Computed values

r2SCAN gives intermetallic Lu$_{6}$FePb$_{2}$ in P$\bar{6}$2m a volume of 26 A^3/atom. Experimentally, KFeCl4 (P21) has a volume of 29.37 Å³/atom (293 K, diffraction). r2SCAN+U+rVV10 gives KFeCl4 in P-1 a volume of 28 A^3/atom.